Simulation summary

Crystal & Symmetry & experimental value & Theory & Remark & Volume [Å³ per atom] \\
\hline
InGaAlSb$_{3}$ & Cm, no. 8 & - & MACE-MPA-0 (machine-learned potential) & - & 31.8 \\
AlIn3BP5 & Cm & - & SevenNet-0 (machine-learned potential) & - & 21.5 \\
ordered Sn$_{0.5}$Si$_{0.5}$O$_{2}$ & Cmmm, no. 65 & - & DFT-LDA & - & 9.7 \\
MgCo$_{6}$Si$_{4}$Ge$_{2}$ & P3m1, no. 156 & - & PET-OMat-S (machine-learned potential) & - & 12.3 \\
GeO$_{2}$ & P6$_{3}$/mmc, no. 194 & GeO2 (P42/mnm): volume 9.21 Å³/atom (diffraction) & WC & - & 21.6 \\
MnAlO2Cl2 & Pmm2 & - & rVV10 & - & 15.8 \\
ordered AlAs$_{0.8}$Sb$_{0.2}$ & R3m, no. 160 & - & DFT (PBEsol) & - & 24.1 \\
β-Si$_{3}$N$_{4}$ & P6$_{3}$/m, no. 176 & volume 10.40 Å³/atom (295 K, diffraction) & r2SCAN meta-GGA & - & 10.4 \\
Ta$_{2}$MoCo$_{9}$ & R3m, no. 160 & - & SevenNet-l3i5 (machine-learned potential) & - & 11.9 \\
zinc blende AlP & - & - & MACE-MPA-0 (machine-learned potential) & - & 20.7 \\
Sb2S3 & Pnma & volume 24.25 Å³/atom (173 K, diffraction) & PBE+D3(BJ) & - & 23.5 \\
MoSiC2 & P63mc & - & r2SCAN meta-GGA & - & 11.6 \\
AgBiS$_{2}$ & R-3m, no. 166 & AgBiS2 (P-3m1): volume 22.79 Å³/atom (diffraction) & DFT (PBEsol) & - & 21.2 \\
B$_{6}$P & R-3m, no. 166 & - & PET-MAD-S 1.6+D3(BJ) (machine-learned potential) & - & 8.6 \\
PtNiCuZn & Pmm2, no. 25 & - & DFT (PBE) & - & 13.1 \\
CsNdTe$_{2}$ & R-3m, no. 166 & volume 40.78 Å³/atom (diffraction) & CHGNet 0.3.0 (machine-learned potential) & not the ground state & 43.1 \\